crystal; symmetry; system; measured; functional; remark; result
cubic Sr2HfGeO6; Fm-3m; -; -; revPBE; without LO-TO splitting; highest zone-center phonon 787 cm-1
monoclinic zinc pyroarsenate; C2/m; +1% biaxial strain in the (010) plane; -; DFT-r2SCAN; -; "longest distance from O to its first shell of neighbours 1.721 Å; strain normal to the (010) plane -1.139 %"
monoclinic HfSSe; P2/m; +2.25% biaxial strain in the (100) plane, other dimensions held; -; PET-OMat-S+D3(BJ) (machine-learned potential); -; "energy relative to the unstrained cell 11.05 meV/atom; mean in-plane stress, positive in tension 3.273 GPa"
LiHg3; P63/mmc; -; -; DFT-PBEsol; -; density of states within about 0.2 eV of the Fermi level 0.309 states/eV per atom
tetragonal Zr2Ni intermetallic; I4/mcm; at 3 GPa; "Zr2Ni (I4/mcm) at ambient pressure: density 7.234 g/cm³ (single crystal, 293 K); Zr2Ni (I4/mcm) at ambient pressure: a = 6.509, c = 5.259 Å (303 K, powder XRD)"; DFT-PBEsol; -; "lattice constant a 6.381 Å; lattice constant c 5.100 Å; density 7.713 g/cm³; mean distance to the nearest neighbour 2.656 Å; shortest distance from Ni to its first shell of neighbours 2.550 Å; longest distance from Ni to its first shell of neighbours 2.709 Å"
rhombohedral lead zirconate titanate 50/50; R3m; -; -; DFT-PBEsol; doubtful: it includes the strain energy of another functional's geometry; formation energy -2.44 eV/atom
tetragonal lanthanum ruthenium aluminum oxide (La2RuAlO6); P4/mmm; -; -; DFT-PBEsol; -; formation energy -2.73 eV/atom
GaAlN2; P3m1; +3% uniaxial strain along [0001], other dimensions held; -; GW (G0W0@PBE); -; theoretical smallest direct gap 3.902 eV
monoclinic scandium indium aluminum nitride (Sc3InAl2N6); Cm; +1.5% biaxial strain in the (001) plane, other dimensions held; -; DFT (LDA); doubtful; hole mass (harmonic mean over directions) 0.612 m_e
trigonal cobalt nickel oxide (CoNi5O6); P-3m1; +1.2% biaxial strain in the (0001) plane; -; rigid-ion Morse (force field); -; volume 9.4 Å³/atom
Sc3InN4; R-3m; -1% biaxial strain in the (0001) plane; -; DFT-PBEsol; -; "lattice constant a 3.175 Å; lattice constant c 31.26 Å; density 5.582 g/cm³; mean distance to the nearest neighbour 2.235 Å; shortest distance from In to its first shell of neighbours 2.294 Å; longest distance from In to its first shell of neighbours 2.294 Å"
Li7TaO6; R3; +4.5% uniaxial strain along [0001]; -; DFT (LDA); -; "lattice constant a 5.370 Å; lattice constant c 15.04 Å; density 4.317 g/cm³; mean distance to the nearest neighbour 1.887 Å; shortest distance from Li to its first shell of neighbours 1.827 Å; longest distance from Li to its first shell of neighbours 2.059 Å"